Task: estimate the HSE06 result for MgMn2Zn4O7 (R3m) (remark: not the ground state).
Answer: total magnetic moment per atom 0.7 μB per atom

Task: estimate the PBEsol result for CCr₂N₂Ti (P3m1, trigonal).
Answer: total magnetic moment per atom 0.0 μB per atom

Q: What does LDA give for CoPd (P4/mmm, tetragonal)?
A: The total magnetic moment per atom is 1.1 μB per atom.
As measured, CoPd (alloy, Fm-3m) has a saturation moment per atom of 1.165 μB (magnetic induction).

Task: estimate the PBEsol result for ScRuCo2C (P4/mmm).
Answer: total magnetic moment per atom 0.2 μB per atom

Task: estimate the r2SCAN result for wurtzite-stannite Cu₂MnS₄Si.
Answer: total magnetic moment per atom 0.6 μB per atom

Q: What does r2SCAN give for hexagonal Gd2O2S (P-3m1)?
A: The total magnetic moment per atom is 2.8 μB per atom.

Q: What does PBEsol give for HgMg₃Mn₂Te₆ (P3m1, trigonal) (remark: not the ground state)?
A: The total magnetic moment per atom is 0.8 μB per atom.

Q: What does HSE06 give for FeNb₂ (P3̄m1, trigonal) (fixed Nb₂Ru cell)?
A: The total magnetic moment per atom is 0.5 μB per atom.